First-principles data

CuAu$_{3}$Ga$_{3}$AlTe$_{8}$ in P2 by r2SCAN+rVV10 -> shear modulus 16 GPa, Young's modulus 40 GPa
HgCdSi$_{2}$As$_{4}$ in I$\bar{4}$ by HSEsol (remark: without LO-TO splitting) -> highest zone-center phonon 401 cm-1
BeGeN$_{2}$ in Pmc2$_{1}$ by HSE -> calculated band gap 4.86 eV [experiment: band gap 4.9 eV (powder, diffuse reflectance)]
KInSnP2 in R3m by r²SCAN -> formation energy -0.39 eV/atom
Na2Sn2S3 in I213 by r²SCAN -> bulk modulus 18 GPa
LiCaMgAsTe in P3m1 by r²SCAN -> shear modulus 32 GPa, Young's modulus 77 GPa
Tl$_{2}$PdAs$_{4}$Se$_{6}$S$_{2}$ in Cm by r2SCAN+rVV10 -> shear modulus 9 GPa, Young's modulus 23 GPa
ScHf$_{3}$N$_{4}$ in Pm$\bar{3}$m by r²SCAN -> logarithmic mean energy of the phonons that couple in r2SCAN 29.1 meV, London penetration depth without defects in r2SCAN 31 nm, coherence length without defects in r2SCAN 179 nm, spread of the superconducting gap over the Fermi surface in r2SCAN 57 %, product of λ and the phonons' mean square energy in r2SCAN 1057 meV²
Cs2SiICl3 in Pnma, window: 120 400 by r2SCAN+rVV10 (remark: with a line 73% as strong at 387 cm⁻¹) -> strongest Raman line between 120 and 400 cm⁻¹ 352 cm⁻¹
(010)-oriented WAlB surface in Cmcm by GGA-PBEsol -> work function 3.52 eV
Ta$_{3}$W$_{4}$GeSi$_{13}$ in I4mm by r2SCAN+rVV10 -> formation energy -0.34 eV/atom
Cs$_{2}$TlP$_{7}$ in Cc by r2SCAN+rVV10 -> change of the mean refractive index with pressure 146.77 10⁻³ per GPa, largest stress-optic coefficient 161.2 per TPa, largest acousto-optic figure of merit for longitudinal sound 628.45 10⁻¹⁵ s³/kg, largest Brillouin figure n⁷p²/ρv 3873.2 10⁻⁹ m² s/kg
Rb$_{2}$ZrAs$_{2}$ in Ibam by HSE -> calculated band gap 1.20 eV
YSiHBrF3 in Cmcm by r²SCAN -> calculated Kane energy of the transition across the least direct gap 5.40 eV
(21$\bar{3}$0)-oriented WSbI surface in P6$_{3}$mc by r2SCAN+rVV10 -> surface energy 0.38 J/m2
PtTe in P-3m1, (0001) surface by r2SCAN+D4 -> surface energy 0.23 J/m2
ordered Sn$_{0.875}$Ge$_{0.125}$O$_{2}$ in Immm by HSE -> calculated band gap with spin-orbit coupling 2.93 eV, density 6.88 g/cm³, energy above competing phases 20 meV/atom
IrTe$_{2}$ in P$\bar{3}$m1 by r2SCAN, for the best-conducting or the mean polarisation (remark: above a zero of ε1 at 1.87 eV that is too damped to count) -> energy of the lowest plasmon for the best-conducting or the mean polarisation 8.72 eV
Al3Si2 in Pmma, (011) surface by r²SCAN -> surface energy 1.09 J/m2
Tb2MgNi6Al8Si in Cmmm by GGA-PBEsol -> shear modulus 79 GPa, Young's modulus 195 GPa
Ta$_{2}$W$_{3}$Si$_{10}$ in I4/mmm, gap: HSE06, wavelength: 365, period: 100, width: 30, height: 150 by Meep, on r2SCAN -> wire-grid extinction ratio at 365 nm 65.7 dB, wire-grid transmittance at 365 nm 57 %
YTa$_{2}$O$_{5}$N in Pc by HSE06, on the structure from HSEsol, of the electrons alone, at long wavelengths -> refractive index in HSE06 2.231, birefringence in HSE06 0.036
InIrS$_{3}$ in I4$_{1}$/amd by GGA-PBEsol -> volume 20.7 Å³/atom
MnPd$_{3}$O$_{8}$ in R$\bar{3}$m by HSE -> largest atomic moment 2.64 μB, magnetisation 0.00 T, lead of parallel spins over the best other order -11 meV per magnetic atom